Simulation summary

Task: estimate the r²SCAN result for Ag5Pd [Cmmm].
Answer: volume 16.8 Å³ per atom

Task: estimate the r²SCAN result for CoGaSn [I4/mmm].
Answer: volume 16.0 Å³ per atom

Task: estimate the r²SCAN result for Ni2ScLaSi4 [Amm2].
Answer: volume 16.4 Å³ per atom

Task: estimate the r²SCAN result for Ti6Ca2O11N2 [Cm].
Answer: volume 12.3 Å³ per atom

Task: estimate the r²SCAN+rVV10 result for C4H7NO5 [P2_12_12_1].
Answer: volume 8.0 Å³ per atom
Experimentally, it has a volume of 8.44 Å³/atom (293 K, diffraction).

Q: What does r²SCAN+rVV10 give for PuRbH2Cl8 [P-1]?
A: The volume is 27.9 Å³ per atom.

Task: estimate the r²SCAN result for Au4Cu8Ge [Pmm2].
Answer: volume 14.4 Å³ per atom

Task: estimate the r²SCAN+U+rVV10 result for Ti2CsCl7 [P2_1/m].
Answer: volume 26.5 Å³ per atom
Measurements on Ti2CsCl7 (P2/c) find a volume of 26.16 Å³/atom (diffraction).